DFT results

HfZrO$_{4}$ (space group Pmmn), (100) surface, 3.5 Å thick by HSE06@PBE -> theoretical E$_{g}$ (direct) 5.567 eV
BaCuP (space group P63/mmc), (11-20) surface, 8.2 Å film by PBE -> theoretical E$_{g}$ (direct) 0.316 eV
PdP$_{2}$ (space group C2/c) by WC -> theoretical E$_{g}$ (direct) 0.572 eV
HgP$_{4}$ (space group P2$_{1}$/c), (010) surface, 10.4 Å thick by r2SCAN -> theoretical E$_{g}$ (direct) 0.679 eV
SnS$_{2}$ (space group Fd-3m), (001) surface, 10.6 Å thick by PBE -> theoretical E$_{g}$ (direct) 0.904 eV; vs experiment: bulk SnS2 (P-3m1): smallest direct gap = 2.88 eV (optical measurement)
Janus SnSSe (space group P3m1), sheet, 3 layers by PBEsol -> theoretical E$_{g}$ (direct) 0.985 eV
In$_{3}$PAsSb (space group Imm2) by HSE06 -> theoretical E$_{g}$ (direct) 0.719 eV
PbSnSSe (space group R3m), (11-20) surface, 6.3 Å thick by PBEsol -> theoretical E$_{g}$ (direct) 0.671 eV
cubic ZrOS, (001) surface, 8.5 Å thick by HSE06@PBE -> theoretical E$_{g}$ (direct) 3.435 eV
Ge$_{2}$N$_{2}$O (space group Cmc2$_{1}$), (110) surface, 4.9 Å thick by GLLB-SC -> theoretical E$_{g}$ (direct) 4.257 eV
Ga$_{2}$O$_{3}$, slab cut parallel to the (100) plane, around 12 angstroms thick, outermost gallium swapped out for aluminum by PBE -> theoretical E$_{g}$ (direct) 2.382 eV
M'-YTaO4 (space group P2/c), (010) surface, 5.4 Å film by HSE06@PBE -> theoretical E$_{g}$ (direct) 6.636 eV; vs experiment: bulk YTaO4 (C2/c): band gap = 5.0 eV (transmittance)